Calculated properties

1. rutile MnF2 (P42/mnm): DFT (r2SCAN) shear modulus of elasticity 29 GPa, E 79 GPa [lab value: shear modulus 30.84 GPa (rutile, 298 K, Hill average from single-crystal elastic constants, resonance)]
2. ZnPt3O7 (No. 148): DFT (r2SCAN) shear modulus of elasticity 50 GPa, E 130 GPa
3. Cu4SiS5 (No. 82): DFT (r2SCAN) shear modulus of elasticity 30 GPa, E 82 GPa
4. TaC (No. 194): DFT (r2SCAN) shear modulus of elasticity 224 GPa, E 550 GPa [lab value: TaC (Fm-3m): shear modulus 216 GPa (room-temperature experiment of Brown et al. 1966), Young's modulus 560 GPa]
5. AlGe (P-1): DFT (r2SCAN) shear modulus of elasticity 43 GPa, E 106 GPa
6. CaPtIr2O6 (No. 65): DFT (r2SCAN) shear modulus of elasticity 67 GPa, E 183 GPa
7. Cs4TeI2 (No. 139): r2SCAN+rVV10 shear modulus of elasticity 6 GPa, E 16 GPa
8. Bi3Ni2MnO3(PO4)3 (No. 2): r2SCAN+U shear modulus of elasticity 42 GPa, E 107 GPa